First-principles data

1. LiH in P63/mmc: optB88-vdW (remark: without LO-TO splitting) highest optical phonon frequency at Γ 1005 cm-1; vs measured: LiH (Fm-3m): highest zone-centre phonon = 592 cm⁻¹ (zone-centre TO phonon)
2. AlB2-type CrB2 in P6/mmm, No. 191, +1.5% biaxial strain in the (0001) plane: DFT-LDA (remark: without LO-TO splitting) highest optical phonon frequency at Γ 894 cm-1
3. Sn7C6Si in R3m, No. 160: PET-MAD-S 1.6 (machine-learned potential) (remark: without LO-TO splitting) highest optical phonon frequency at Γ 1191 cm-1
4. C4H14F2CoN2O6 in P2_1/c, No. 14: DFT (r2SCAN) (remark: without LO-TO splitting) highest optical phonon frequency at Γ 3639 cm-1
5. Y6Ir4AgAu in I4/mmm: DFT (r2SCAN) (remark: without LO-TO splitting) highest optical phonon frequency at Γ 196 cm-1
6. Li2CdSiS2Se2 in C2: PET-MAD-S 1.6 (machine-learned potential) (remark: without LO-TO splitting) highest optical phonon frequency at Γ 503 cm-1
7. SbAs3Se6 in P21/m: PET-OMAD-S+D3(BJ) (machine-learned potential) (remark: without LO-TO splitting) highest optical phonon frequency at Γ 238 cm-1
8. In2AgSb in P4/mmm: hybrid DFT (HSE06) (remark: without LO-TO splitting) highest optical phonon frequency at Γ 105 cm-1
9. titanium vanadium carbide Ti5VC6 in C2/m, No. 12: SevenNet-0 (machine-learned potential) (remark: without LO-TO splitting) highest optical phonon frequency at Γ 702 cm-1
10. intermetallic Fe2Ga3 in P-3m1, No. 164: DFT (r2SCAN) (remark: without LO-TO splitting) highest optical phonon frequency at Γ 293 cm-1
11. Zr3RhFe2Al3 in P-62m: DFT (PBEsol) (remark: without LO-TO splitting) highest optical phonon frequency at Γ 361 cm-1
12. intermetallic IrCo4 in I4/m, No. 87: PET-OMat-S (machine-learned potential) (remark: without LO-TO splitting) highest optical phonon frequency at Γ 227 cm-1
13. barium indium selenide Ba3In2Se6 in I4/mmm, No. 139: vdW-DF-C09 (remark: without LO-TO splitting) highest optical phonon frequency at Γ 249 cm-1
14. niobium manganese carbide NbMnC in P-62m, No. 189: PET-OMat-S (machine-learned potential) (remark: without LO-TO splitting) highest optical phonon frequency at Γ 495 cm-1
15. intermetallic Pd3In2 in P-3m1, No. 164: DFT (PBEsol) (remark: without LO-TO splitting) highest optical phonon frequency at Γ 194 cm-1
16. tin lead silicide SnPb6Si in Amm2, No. 38: DFT (r2SCAN) (remark: without LO-TO splitting) highest optical phonon frequency at Γ 196 cm-1
17. intermetallic Ir5Al in P4/mmm, No. 123: DFT-LDA (remark: without LO-TO splitting) highest optical phonon frequency at Γ 339 cm-1
18. Ba4SbAsBr2 in I-4m2, No. 119: DFT (PBEsol) (remark: without LO-TO splitting) highest optical phonon frequency at Γ 138 cm-1
19. La2InGaC2O2 in P3m1: SevenNet-0+D3(BJ) (machine-learned potential) (remark: without LO-TO splitting) highest optical phonon frequency at Γ 495 cm-1
20. lanthanum nickel nitride La3NiN3 in P4/mmm, No. 123: DFT (PBEsol) (remark: without LO-TO splitting) highest optical phonon frequency at Γ 574 cm-1
21. VAu3S3Te in R3m, No. 160: SevenNet-l3i5 (machine-learned potential) (remark: without LO-TO splitting) highest optical phonon frequency at Γ 389 cm-1
22. MgZn3Se4 in C2/m: PET-MAD-S 1.6 (machine-learned potential) (remark: without LO-TO splitting) highest optical phonon frequency at Γ 266 cm-1
23. Pd7Cu in Fm-3m: EAM (force field) (remark: without LO-TO splitting) highest optical phonon frequency at Γ 224 cm-1
24. VTi3SiC2 in Cmcm, No. 63: PET-MAD-S 1.6 (machine-learned potential) (remark: without LO-TO splitting) highest optical phonon frequency at Γ 642 cm-1